Simulation summary

Crystal; Space group; System; Theory; Remark; Result; lab value
TaGe2; P6222; (0001) surface, 13.6 Å film; PBE; -; "mean distance to the nearest neighbour 2.627 Å; distance between the film's outermost nuclei 11.82 Å; shortest distance between two atoms 2.570 Å"; -
Bh CoPt (112̄0); -; 5.4 Å film; PBEsol; -; calculated band gap 0.00 eV; bulk CoPt (phase not stated): band gap 0 eV (metallic, no gap)
ordered GaP₀.₈As₀.₂; #8; -; GLLB-SC; -; calculated band gap 2.36 eV; GaP0.8As0.2 (alloy, F-43m): band gap 2.06 eV (polycrystal, indirect, photovoltaic and luminescence)
2H-BaMnO₃; #194; -; PBEsol; not the ground state; formation energy -2.35 eV per atom; -
ordered In₀.₇₅Ga₀.₂₅Se₀.₇₅S₀.₂₅; #156; substitutional Zn on the Ga site, 1 in 4; LDA; -; calculated gap between filled and empty levels 0.000 eV; -
15R-SiC; #160; substitutional P on the Si site (site 3 of 5), 1 in 20; PBE; doubtful; "net spin moment of the cell 0.101 μB; largest spin moment on one atom 0.001 μB"; -
TaMo₂ReS₄Te₄; #6; -; PBEsol; -; density of states within about 0.4 eV of the Fermi level 0.318 states/eV per atom; -
MgZn₂O₃; #146; neutral O vacancy (site 3 of 4), 24-atom cell; PBEsol; -; "calculated widest gap near the Fermi level 1.611 eV; calculated gap between filled and empty levels 1.611 eV"; MgZn2O3 (alloy, P63mc): band gap 3.99 eV (film, optical transmission)
Hf₃S₅Se; #156; neutral Se vacancy, 36-atom cell; LDA; doubtful: the moment doesn't fit the electron count, so bands are partly filled on this k-mesh; "net spin moment of the cell 0.808 μB; largest spin moment on one atom 0.080 μB"; -
La3Y3Nb2O14; C2; -; PBE; -; calculated band gap 2.94 eV; -
ordered W₀.₅Mo₀.₅SSe; #8; ultrathin sheet, 5 layers; PBEsol; -; electron affinity 4.15 eV; -
Mn₃FeTe₄ (101̄0); #164; 3.5 Å film; PBEsol; -; calculated band gap 0.00 eV; -